| formula | symmetry | case | theory | remark | result | experiment |
|---|---|---|---|---|---|---|
| Au1 Cu7 Pt1 | Imm2 | biaxial ε∥ = +0.8%, (100) plane | DFT-PBEsol | - | D(E) averaged from about 0.2 eV below to about 0.2 eV above EF 0.329 states/eV per atom; elastic strain energy 1.112 meV/atom; mean in-plane stress (negative in compression) 2.018 GPa | - |
| Gd1 Sb1 Zr1 | I4/mmm | - | DFT-r2SCAN | - | D(E) averaged from about 0.2 eV below to about 0.2 eV above EF 0.657 states/eV per atom; spin polarization near the Fermi level -21.48 %; maximum site-projected spin moment 6.990 μB | - |
| Ge7C | Pmm2 | - | DFT-HSE06 | - | D(E) averaged from about 0.2 eV below to about 0.2 eV above EF 0.018 states/eV per atom | - |
| Al2MoC2 | P-6m2 | - | BEEF-vdW | - | D(E) averaged from about 0.2 eV below to about 0.2 eV above EF 0.435 states/eV per atom | - |
| Ag1 Au1 Ga4 Pt2 | Pm | - | optB88-vdW | - | D(E) averaged from about 0.2 eV below to about 0.2 eV above EF 0.271 states/eV per atom | - |
| Li4 N2 Ni1 | Immm | - | PBEsol+SOC | not the ground state | D(E) averaged from about 0.2 eV below to about 0.2 eV above EF 0.202 states/eV per atom; maximum site-projected spin moment 0.980 μB; magnitude of the largest atomic orbital magnetic moment 0.013 μB | - |
| C3 Nb2 Ta2 Ti2 | C2/m | biaxial ε∥ = -0.75%, (001) plane | rev-vdW-DF2 | - | D(E) averaged from about 0.2 eV below to about 0.2 eV above EF 0.473 states/eV per atom; elastic strain energy 1.591 meV/atom; mean in-plane stress (negative in compression) -2.867 GPa | - |
| Al3 Ga2 Hg3 Pd1 | P-62m | - | DFT-PBEsol | doubtful | D(E) averaged from about 0.2 eV below to about 0.2 eV above EF 0.407 states/eV per atom | - |
| Ba1 Bi1 Ca1 O6 Sn1 | F-43m | pressurized to 3 GPa | DFT-PBEsol | - | D(E) averaged from about 0.2 eV below to about 0.2 eV above EF 0.106 states/eV per atom | - |
| Ag6 Au2 Bi1 | Immm | [100], [001] shear strain component = +0.75% | r²SCAN+SOC | doubtful | D(E) averaged from about 0.2 eV below to about 0.2 eV above EF 0.252 states/eV per atom | - |
| Ga1 Se3 | Cmcm | - | rev-vdW-DF2 | - | D(E) averaged from about 0.2 eV below to about 0.2 eV above EF 0.405 states/eV per atom | - |
| Pd2 Pt5 W1 | Fmmm | - | DFT (LDA) | - | D(E) averaged from about 0.2 eV below to about 0.2 eV above EF 0.873 states/eV per atom | - |
| L10 CoPt | - | biaxial ε∥ = +4.5%, (001) plane | DFT (LDA) | - | D(E) averaged from about 0.2 eV below to about 0.2 eV above EF 1.332 states/eV per atom; average Fermi velocity 3.449 10⁵ m/s; spin polarization near the Fermi level -62.37 %; maximum site-projected spin moment 1.801 μB; orbital magnetic moment μL of the most magnetic species 0.095 μB; elastic strain energy 52.26 meV/atom | CoPt (P4/mmm): ordered moment = 1.7 μB (for Co, on a powder) |
| Co1 Pd1 | Pmma | +3% (001) biaxial strain, out-of-plane dimension fixed | MS2 | - | D(E) averaged from about 0.2 eV below to about 0.2 eV above EF 0.648 states/eV per atom; average Fermi velocity 4.135 10⁵ m/s; spin polarization near the Fermi level -55.65 %; maximum site-projected spin moment 2.054 μB | unstrained Co1 Pd1 (alloy, Fm-3m): ordered moment = 2 μB (for Co, neutron diffuse scattering) |
| alpha-U | - | - | BEEF-vdW | - | D(E) averaged from about 0.2 eV below to about 0.2 eV above EF 2.347 states/eV per atom; average Fermi velocity 2.533 10⁵ m/s; VRH shear modulus G 108.0 GPa; VRH Young's modulus 254.3 GPa; Poisson's ratio (Hill) 0.178; polycrystalline longitudinal sound velocity 3.752 km/s | shear modulus = 74 GPa, Young's modulus = 210 GPa (298 K), Poisson's ratio = 0.22 (α), longitudinal speed of sound = 3370 m/s (293 K) |
| Bi1 Sn3 | I-42d | - | DFT-PBEsol | - | D(E) averaged from about 0.2 eV below to about 0.2 eV above EF 0.498 states/eV per atom | - |